Ni2P (space group P-62m)
functional: DFT (PBEsol)
cell volume per atom: 10.8 Å³/atom
expt.: volume 11.17 Å³/atom (diffraction)

monoclinic chromium monosulfide
functional: LAK
cell volume per atom: 18.3 Å³/atom
expt.: CrS (P63/mmc): volume 14.81 Å³/atom (diffraction)

Er2CdS4 (space group Fd-3m, cubic)
functional: LAK
cell volume per atom: 25.5 Å³/atom
expt.: volume 24.42 Å³/atom (diffraction)

Na2In2GeSe6 (space group Cc, monoclinic)
functional: revPBE
cell volume per atom: 32.2 Å³/atom
expt.: volume 28.33 Å³/atom (293 K, diffraction)

CsNbB2O6 (space group Pmn21, orthorhombic)
functional: optB88-vdW
cell volume per atom: 14.8 Å³/atom
expt.: volume 14.58 Å³/atom (diffraction)

zincblende cadmium telluride (space group F-43m, cubic)
functional: vdW-DF2
cell volume per atom: 39.4 Å³/atom
expt.: volume 34.01 Å³/atom (diffraction)

CsYCdSe3 (space group Cmcm, orthorhombic)
functional: r2SCAN meta-GGA
cell volume per atom: 32.2 Å³/atom
expt.: volume 30.91 Å³/atom (153 K, diffraction)

Mn3Si (space group Fm-3m)
functional: MS2
cell volume per atom: 10.8 Å³/atom
expt.: volume 11.71 Å³/atom (diffraction)

Pd2In3 (space group P-3m1, trigonal)
functional: MACE-MPA-0 (a learned potential that was trained on PBE), at its own relaxed structure and not DFT's
cell volume per atom: 20.6 Å³/atom

BWO (space group Pca21, orthorhombic)
functional: rev-vdW-DF2
cell volume per atom: 13.8 Å³/atom
expt.: volume 13.53 Å³/atom (296 K, diffraction)

brunogeierite (iron orthogermanate)
functional: r2SCAN meta-GGA
cell volume per atom: 10.5 Å³/atom
expt.: volume 10.63 Å³/atom (diffraction)

cyanospinel mercuric potassium cyanide
functional: DFT (PBE)
cell volume per atom: 25.0 Å³/atom
expt.: volume 23.61 Å³/atom (diffraction)

BaV2O6·H2O (space group P212121)
functional: revPBE
remark: it relaxed far from the starting structure
cell volume per atom: 15.8 Å³/atom

KCN (space group Pmmn)
functional: r2SCAN meta-GGA
cell volume per atom: 22.5 Å³/atom

GdPdBi (space group F-43m, cubic)
functional: r2SCAN meta-GGA
cell volume per atom: 25.4 Å³/atom

periclase (magnesia)
functional: LAK
cell volume per atom: 9.3 Å³/atom
expt.: volume 9.31 Å³/atom (296 K, diffraction)

double perovskite Sr2InNbO6 (space group P21/c, monoclinic)
functional: BLYP
cell volume per atom: 14.2 Å³/atom
expt.: volume 13.35 Å³/atom (diffraction)

fluorite-type SrCl2 (space group Fm-3m)
functional: revPBE+D3
cell volume per atom: 28.4 Å³/atom
expt.: volume 28.30 Å³/atom (diffraction)

orthorhombic chromium monoboride
functional: revPBE+D3
cell volume per atom: 8.0 Å³/atom
expt.: volume 8.55 Å³/atom (diffraction)

scheelite SrWO4 (space group I41/a)
functional: HSEsol
cell volume per atom: 14.2 Å³/atom

YAuGe (space group P63mc, hexagonal)
functional: optB86b-vdW
cell volume per atom: 20.7 Å³/atom
expt.: volume 20.52 Å³/atom (diffraction)

Ni2ZrAl (space group Fm-3m)
functional: B3LYP
cell volume per atom: 14.5 Å³/atom

NaCeP2Se6 (space group P21/c)
functional: r2SCAN meta-GGA
cell volume per atom: 26.0 Å³/atom
expt.: volume 25.52 Å³/atom (293 K, diffraction)

LaTi2Al20 (space group Fd-3m, cubic)
functional: DFT (PBEsol)
cell volume per atom: 17.1 Å³/atom
expt.: volume 17.52 Å³/atom (298 K, diffraction)

A15 Mo3Ga (space group Pm-3n)
functional: PET-OMATPES (a learned potential that was trained on r2SCAN), at its own relaxed structure and not DFT's
cell volume per atom: 15.1 Å³/atom
expt.: volume 15.06 Å³/atom (65 K, diffraction)

tetragonal zircon BiVO4 (space group I41/amd)
functional: BLYP
cell volume per atom: 15.2 Å³/atom
expt.: volume 14.63 Å³/atom (diffraction)

Li3Al2 (space group R-3m, rhombohedral)
functional: DFT (PBE)
cell volume per atom: 16.1 Å³/atom

chalcopyrite cadmium germanium phosphide (space group I-42d, tetragonal)
functional: vdW-DF-cx
cell volume per atom: 22.3 Å³/atom
expt.: volume 22.15 Å³/atom (diffraction)

Na3WO4Cl (space group P4/nmm, tetragonal)
functional: HSEsol
cell volume per atom: 16.3 Å³/atom
expt.: volume 16.83 Å³/atom (293 K, diffraction)

full-Heusler Pd2MnSn
functional: optB88-vdW
cell volume per atom: 16.5 Å³/atom
expt.: volume 16.25 Å³/atom (diffraction)

orthoferrite YFeO3
functional: HSE06 hybrid DFT
cell volume per atom: 11.2 Å³/atom
expt.: volume 11.19 Å³/atom (diffraction)

K2NiF4-type Ba2ZrS4
functional: BLYP
cell volume per atom: 29.6 Å³/atom